First-principles data

[MACE-MPA-0 (machine-learned potential)] Ag8Re [#139]: lowest ω_opt(Γ) (< 0 if imaginary) = 77.68 cm-1
[DFT-PBEsol] Al3As2Ga2P3 [#44], 1 GPa: volume = 21.0 A^3/atom
[HISS] C5Si2Sn [#82]: computed E_gap = 2.21 eV
[HISS] GeO6Sn2Sr [#44]: computed E_gap = 3.07 eV
[DFT-r2SCAN] RhS2Te [#12]: smallest first-neighbour distance of rhodium = 2.375 Å, maximum distance from Rh to its first-shell neighbors = 2.378 Å
[DFT (LDA)] Si4Ta3Te4Zr [#107]: ΔEf = -0.53 eV atom⁻¹
[optPBE-vdW] CsIn2 [#74]: density of states within about 0.2 eV of the Fermi energy = 0.840 states/eV per atom
[MACE-MPA-0+D3(BJ) (machine-learned potential)] S2Se4Sn2Ti [#164], (0001) in-plane biaxial strain of +1.5% (remark: without LO-TO splitting): ω_max(Γ) = 283 cm-1
[DFT-r2SCAN] LiNa2O4P [#121]: static dielectric constant ε0 = 6.0
[r2SCAN+SOC] CdPtSn [#216]: density of states within about 0.2 eV of the Fermi energy = 0.393 states/eV per atom, average electron speed at the Fermi level = 10.59 10⁵ m/s
[DFT-r2SCAN] B6PSb5 [#157], +3% shear, axes [11-20] and [0001] (remark: doubtful): static dielectric constant ε0 = 11.1
[r2SCAN+SOC] Ta4W [#166], [11-20] axis strained uniaxially by -3%: density of states within about 0.2 eV of the Fermi energy = 1.032 states/eV per atom, σ_uniaxial (tensile > 0) = -5.991 GPa
[DFT-PBEsol] high-pressure rhombohedral ClKO3: volume = 16.2 A^3/atom; vs lab value: ClKO3 (P21/m): volume 17.05 Å³/atom (diffraction)
[PET-OMAD-S (machine-learned potential)] AlCu4ScTiZn [#123] (remark: without LO-TO splitting): ω_max(Γ) = 312 cm-1
[PBEsol+DMFT] TaTi2AlB [P4/mmm]: largest long-lived d-shell local moment in the paramagnetic state = 0.127 μ_B, maximum short-time (τ = 0) d-shell moment = 1.596 μ_B, m*/m_band = 1.126
[HSE06+D3(BJ)] AlFSe [#12]: computed direct gap Eg,dir = 4.477 eV
[DFT (LDA)] CuKMgSe2 [#13], 4 GPa: computed direct gap Eg,dir = 1.662 eV
[HISS] NbMnAl2 [Imm2]: computed E_gap = 0.41 eV
[DFT-PBEsol] B2FePt3 [#42] (remark: without LO-TO splitting): ω_max(Γ) = 402 cm-1
[DFT-r2SCAN] C2TaTi [#99]: phonon-limited in-plane resistivity ρab at 300 K = 18.87 μΩ cm, phonon-limited resistivity along the c axis at 300 K = 17.26 μΩ cm, total EPC strength λ = 0.561, electronic MFP λe (T = 300 K) = 5.691 nm
[LAK] KNCO [R3m]: ΔEf = -1.15 eV atom⁻¹
[PBEsol+DMFT] Ni2Rh3 [#12]: largest long-lived d-shell local moment in the paramagnetic state = 0.217 μ_B, maximum short-time (τ = 0) d-shell moment = 1.292 μ_B, m*/m_band = 1.513
[DFT-r2SCAN] P2S2Se [Immm]: volume = 18.6 A^3/atom
[DFT-HSE06] La2O6PdZn [#148]: volume = 12.3 A^3/atom